Computed values

[HSE06] orthorhombic Zn₂HgS₃ (space group Cmc2₁): polycrystalline shear modulus in the Voigt-Reuss-Hill approximation = 27.96 GPa, Hill-averaged Young's modulus = 73.91 GPa, Poisson's ratio (Hill) = 0.322, polycrystalline P-wave velocity = 4.422 km s⁻¹, vt (polycrystal) = 2.267 km s⁻¹, elastic Debye temperature θD = 270.8 K
[rVV10] trigonal SbTeBr (space group P3m1): polycrystalline shear modulus in the Voigt-Reuss-Hill approximation = 14.48 GPa, Hill-averaged Young's modulus = 36.91 GPa, elastic stiffness coefficient c11 = 56.65 GPa, elastic stiffness coefficient c12 = 16.70 GPa, elastic stiffness coefficient c13 = 17.57 GPa, elastic stiffness coefficient c33 = 34.87 GPa
[PBEsol+D3(BJ)] rhombohedral As₂SSe₂ (space group R3̄m): polycrystalline shear modulus in the Voigt-Reuss-Hill approximation = 39.55 GPa, Hill-averaged Young's modulus = 97.17 GPa, elastic stiffness coefficient c11 = 138.1 GPa, elastic stiffness coefficient c12 = 31.93 GPa, elastic stiffness coefficient c13 = 36.91 GPa, elastic stiffness coefficient c33 = 71.87 GPa
[PET-MAD-S 1.6 (machine-learned potential)] chalcopyrite CdGeAs₂: polycrystalline shear modulus in the Voigt-Reuss-Hill approximation = 29.68 GPa, Hill-averaged Young's modulus = 76.69 GPa, elastic stiffness coefficient c11 = 91.96 GPa, elastic stiffness coefficient c12 = 49.69 GPa, elastic stiffness coefficient c13 = 48.30 GPa, elastic stiffness coefficient c33 = 78.90 GPa [experiment: shear modulus = 29.5 GPa, Young's modulus = 76.2 GPa, C11 = 98 GPa (single crystal), C12 = 59.6 GPa (tetragonal, single crystal, 298 K), C13 = 59.7 GPa (tetragonal, single crystal, 298 K), C33 = 83.4 GPa (tetragonal, single crystal, 298 K)]
[EAM (force field)] Ta2Fe3Co (space group P63/mmc): polycrystalline shear modulus in the Voigt-Reuss-Hill approximation = 81.40 GPa, Hill-averaged Young's modulus = 216.6 GPa, elastic stiffness coefficient c11 = 321.5 GPa, elastic stiffness coefficient c12 = 149.8 GPa, elastic stiffness coefficient c13 = 158.2 GPa, elastic stiffness coefficient c33 = 342.6 GPa
[r2SCAN] rhombohedral ordered Mg₀.₇₅Hg₀.₂₅Te₀.₂₅Se₀.₇₅ (space group R3m): polycrystalline shear modulus in the Voigt-Reuss-Hill approximation = 15.78 GPa, Hill-averaged Young's modulus = 42.51 GPa, energy of mixing ΔE_mix (reference states: Mg₃HgTe₄ and Mg₃HgSe₄, both in space group P4̄3m) = 13.16 meV/atom, Poisson's ratio (Hill) = 0.347, polycrystalline P-wave velocity = 3.819 km s⁻¹, vt (polycrystal) = 1.848 km s⁻¹
[PET-OMat-S (machine-learned potential)] cubic Co₃PtAl₄ (space group Im3̄m): polycrystalline shear modulus in the Voigt-Reuss-Hill approximation = 51.22 GPa, Hill-averaged Young's modulus = 139.4 GPa, frequency of the highest optical mode at Γ in the computed cell = 379.1 1/cm, energy of mixing ΔE_mix (reference states: CoAl and PtAl, both in space group Pm3̄m) = 38.27 meV/atom, Poisson's ratio (Hill) = 0.361, polycrystalline P-wave velocity = 5.444 km s⁻¹
[PET-OMat-S (machine-learned potential)] orthorhombic Zr₃PAs (space group Cmcm): polycrystalline shear modulus in the Voigt-Reuss-Hill approximation = 43.71 GPa, Hill-averaged Young's modulus = 116.9 GPa, frequency of the highest optical mode at Γ in the computed cell = 331.3 1/cm, Poisson's ratio (Hill) = 0.338, polycrystalline P-wave velocity = 5.364 km s⁻¹, vt (polycrystal) = 2.656 km s⁻¹
[SevenNet-l3i5 (machine-learned potential)] CdZn5Se4S2 (space group P31m): polycrystalline shear modulus in the Voigt-Reuss-Hill approximation = 21.34 GPa, Hill-averaged Young's modulus = 57.08 GPa, elastic stiffness coefficient c11 = 87.91 GPa, elastic stiffness coefficient c12 = 48.34 GPa, elastic stiffness coefficient c13 = 37.31 GPa, elastic stiffness coefficient c33 = 105.0 GPa
[r2SCAN] tetragonal La₂PdN₂ (space group I4/mmm): polycrystalline shear modulus in the Voigt-Reuss-Hill approximation = 52.68 GPa, Hill-averaged Young's modulus = 137.5 GPa, Poisson's ratio (Hill) = 0.305, polycrystalline P-wave velocity = 4.950 km s⁻¹, vt (polycrystal) = 2.623 km s⁻¹, elastic Debye temperature θD = 333.8 K
[PBEsol] GaAl4InP3Sb3 (space group Pm): polycrystalline shear modulus in the Voigt-Reuss-Hill approximation = 34.39 GPa, Hill-averaged Young's modulus = 87.51 GPa, frequency of the highest optical mode at Γ in the computed cell = 419.2 1/cm, energy of mixing ΔE_mix (reference states: GaAl₅P₃Sb₃ and GaIn₅P₃Sb₃, both in space group Pmm2) = 5.478 meV/atom, Poisson's ratio (Hill) = 0.273, Vickers hardness (empirical model) = 5.192 GPa
[PET-MAD-S 1.6 (machine-learned potential)] Sr4CaZn (space group P4/mmm): polycrystalline shear modulus in the Voigt-Reuss-Hill approximation = 11.11 GPa, Hill-averaged Young's modulus = 26.41 GPa, elastic stiffness coefficient c11 = 33.02 GPa, elastic stiffness coefficient c12 = -0.38 GPa, elastic stiffness coefficient c13 = 9.02 GPa, elastic stiffness coefficient c33 = 25.69 GPa
[SevenNet-0+D3(BJ) (machine-learned potential)] orthorhombic Cs₂Pt₃S₄ (space group Fmmm): polycrystalline shear modulus in the Voigt-Reuss-Hill approximation = 6.46 GPa, Hill-averaged Young's modulus = 17.48 GPa, Poisson's ratio (Hill) = 0.353, polycrystalline P-wave velocity = 2.031 km s⁻¹, vt (polycrystal) = 0.967 km s⁻¹, elastic Debye temperature θD = 109.1 K
[PET-OMAD-S+D3(BJ) (machine-learned potential)] monoclinic ordered In₀.₂Al₀.₈P (space group Cm): polycrystalline shear modulus in the Voigt-Reuss-Hill approximation = 38.86 GPa, Hill-averaged Young's modulus = 101.0 GPa, Poisson's ratio (Hill) = 0.299, Vickers hardness (empirical model) = 5.868 GPa
[MACE-MPA-0 (machine-learned potential)] tetragonal Co₂PtNi₂Al₅ (space group P4/mmm): polycrystalline shear modulus in the Voigt-Reuss-Hill approximation = 71.27 GPa, Hill-averaged Young's modulus = 189.3 GPa, elastic stiffness coefficient c11 = 245.9 GPa, elastic stiffness coefficient c12 = 147.4 GPa, elastic stiffness coefficient c13 = 162.5 GPa, elastic stiffness coefficient c33 = 216.2 GPa
[PET-MAD-S 1.6 (machine-learned potential)] tetragonal LiSrSb (space group P4/nmm): polycrystalline shear modulus in the Voigt-Reuss-Hill approximation = 27.38 GPa, Hill-averaged Young's modulus = 65.27 GPa, elastic stiffness coefficient c11 = 74.86 GPa, elastic stiffness coefficient c12 = 15.57 GPa, elastic stiffness coefficient c13 = 23.50 GPa, elastic stiffness coefficient c33 = 47.25 GPa
[rigid-ion Morse (force field)] rhombohedral ordered ZnSi₀.₇₅Ge₀.₂₅O₃ (space group R3): polycrystalline shear modulus in the Voigt-Reuss-Hill approximation = 92.53 GPa, Hill-averaged Young's modulus = 243.6 GPa, frequency of the highest optical mode at Γ in the computed cell = 924.1 1/cm, energy of mixing ΔE_mix (reference states: ZnGeO₃ and ZnSiO₃, both in space group R3c) = 4.873 meV/atom, Poisson's ratio (Hill) = 0.316, polycrystalline P-wave velocity = 7.809 km s⁻¹
[HSE06] cubic IrBiS (space group P2₁3): polycrystalline shear modulus in the Voigt-Reuss-Hill approximation = 88.79 GPa, Hill-averaged Young's modulus = 221.2 GPa, elastic stiffness coefficient c11 = 291.2 GPa, elastic stiffness coefficient c12 = 71.62 GPa, elastic stiffness coefficient c44 = 77.02 GPa, Poisson's ratio (Hill) = 0.245
[PET-OMat-S (machine-learned potential)] tetragonal CrFe₃Ir₄ (space group I4/mmm): polycrystalline shear modulus in the Voigt-Reuss-Hill approximation = 189.2 GPa, Hill-averaged Young's modulus = 448.2 GPa, elastic stiffness coefficient c11 = 386.2 GPa, elastic stiffness coefficient c12 = 131.2 GPa, elastic stiffness coefficient c13 = 167.8 GPa, elastic stiffness coefficient c33 = 432.5 GPa
[MACE-MPA-0 (machine-learned potential)] monoclinic La₂PtPdAsP (space group Cm): polycrystalline shear modulus in the Voigt-Reuss-Hill approximation = 35.77 GPa, Hill-averaged Young's modulus = 95.78 GPa, frequency of the highest optical mode at Γ in the computed cell = 275.4 1/cm, energy of mixing ΔE_mix (reference states: La₂PtPdP₂ and La₂PtPdAs₂, both in space group P6̄m2) = 0.302 meV/atom, Poisson's ratio (Hill) = 0.339, polycrystalline P-wave velocity = 4.133 km s⁻¹
[PET-OMat-S (machine-learned potential)] TiV5Mn4 (space group P4/mmm): polycrystalline shear modulus in the Voigt-Reuss-Hill approximation = 93.75 GPa, Hill-averaged Young's modulus = 242.9 GPa, elastic stiffness coefficient c11 = 383.0 GPa, elastic stiffness coefficient c12 = 111.6 GPa, elastic stiffness coefficient c13 = 117.0 GPa, elastic stiffness coefficient c33 = 328.7 GPa
[EAM (force field)] monoclinic Pt₄Cu₃Al (space group C2/m) (remark: doubtful: it relaxed to a cell whose proportions differ from the given one's by over 8%): polycrystalline shear modulus in the Voigt-Reuss-Hill approximation = 54.76 GPa, Hill-averaged Young's modulus = 150.1 GPa, elastic stiffness coefficient c11 = 248.9 GPa, elastic stiffness coefficient c12 = 173.4 GPa, elastic stiffness coefficient c13 = 171.6 GPa, elastic stiffness coefficient c33 = 214.9 GPa
[PBEsol] BeAg2GeS4 (space group I-4): polycrystalline shear modulus in the Voigt-Reuss-Hill approximation = 24.01 GPa, Hill-averaged Young's modulus = 65.15 GPa, elastic stiffness coefficient c11 = 102.8 GPa, elastic stiffness coefficient c12 = 68.38 GPa
[PET-OMat-S (machine-learned potential)] orthorhombic Ti₅NbAl₆ (space group Immm): polycrystalline shear modulus in the Voigt-Reuss-Hill approximation = 64.39 GPa, Hill-averaged Young's modulus = 163.3 GPa, Poisson's ratio (Hill) = 0.268, polycrystalline P-wave velocity = 6.965 km s⁻¹, vt (polycrystal) = 3.919 km s⁻¹, elastic Debye temperature θD = 511.9 K
[MACE-MPA-0 (machine-learned potential)] monoclinic Ti₂Co₃Ir₂Pt (space group C2/m): polycrystalline shear modulus in the Voigt-Reuss-Hill approximation = 122.0 GPa, Hill-averaged Young's modulus = 312.7 GPa, frequency of the highest optical mode at Γ in the computed cell = 264.8 1/cm, energy of mixing ΔE_mix (reference states: Ti₂Co₃Ir₃ and Ti₂Co₃Pt₃, both in space group R3̄m) = -0.709 meV/atom, Poisson's ratio (Hill) = 0.281, polycrystalline P-wave velocity = 5.531 km s⁻¹
[SevenNet-0 (machine-learned potential)] orthorhombic Ti₃Ru (space group Cmcm): polycrystalline shear modulus in the Voigt-Reuss-Hill approximation = 17.71 GPa, Hill-averaged Young's modulus = 50.84 GPa, Poisson's ratio (Hill) = 0.435, polycrystalline P-wave velocity = 4.924 km s⁻¹, vt (polycrystal) = 1.669 km s⁻¹, elastic Debye temperature θD = 224.4 K
[PET-MAD-S 1.6 (machine-learned potential)] Nb3V4Sn2 (space group P-3m1): polycrystalline shear modulus in the Voigt-Reuss-Hill approximation = 53.76 GPa, Hill-averaged Young's modulus = 143.3 GPa, elastic stiffness coefficient c11 = 238.6 GPa, elastic stiffness coefficient c12 = 110.5 GPa, elastic stiffness coefficient c13 = 75.66 GPa, elastic stiffness coefficient c33 = 281.6 GPa
[SevenNet-0 (machine-learned potential)] trigonal Fe₃Co₅Pd₂ (space group P3m1): polycrystalline shear modulus in the Voigt-Reuss-Hill approximation = 20.16 GPa, Hill-averaged Young's modulus = 57.62 GPa, elastic stiffness coefficient c11 = 194.4 GPa, elastic stiffness coefficient c12 = 114.6 GPa, elastic stiffness coefficient c13 = 75.92 GPa, elastic stiffness coefficient c33 = 303.1 GPa
[PBEsol] triclinic ordered Sn₀.₂₅Ge₀.₇₅S₀.₂₅Te₀.₅Se₀.₂₅ (space group P1): polycrystalline shear modulus in the Voigt-Reuss-Hill approximation = 27.50 GPa, Hill-averaged Young's modulus = 68.56 GPa, frequency of the highest optical mode at Γ in the computed cell = 202.8 1/cm, Poisson's ratio (Hill) = 0.247, polycrystalline P-wave velocity = 3.718 km s⁻¹, vt (polycrystal) = 2.156 km s⁻¹
[MACE-MPA-0 (machine-learned potential)] monoclinic Mg₂Au₃Ag₃Hg (space group Cm): polycrystalline shear modulus in the Voigt-Reuss-Hill approximation = 22.25 GPa, Hill-averaged Young's modulus = 61.18 GPa, frequency of the highest optical mode at Γ in the computed cell = 205.2 1/cm, Poisson's ratio (Hill) = 0.375, polycrystalline P-wave velocity = 3.086 km s⁻¹, vt (polycrystal) = 1.382 km s⁻¹
[MACE-MPA-0 (machine-learned potential)] tetragonal LaYSbO₂ (space group I4mm): polycrystalline shear modulus in the Voigt-Reuss-Hill approximation = 22.42 GPa, Hill-averaged Young's modulus = 61.14 GPa, elastic stiffness coefficient c11 = 129.0 GPa, elastic stiffness coefficient c12 = 82.68 GPa, elastic stiffness coefficient c13 = 42.83 GPa, elastic stiffness coefficient c33 = 98.04 GPa
[MACE-MPA-0 (machine-learned potential)] orthorhombic Ru₂B₃C (space group Fmm2): polycrystalline shear modulus in the Voigt-Reuss-Hill approximation = 153.4 GPa, Hill-averaged Young's modulus = 393.8 GPa, frequency of the highest optical mode at Γ in the computed cell = 678.8 1/cm, Poisson's ratio (Hill) = 0.283, polycrystalline P-wave velocity = 8.061 km s⁻¹, vt (polycrystal) = 4.433 km s⁻¹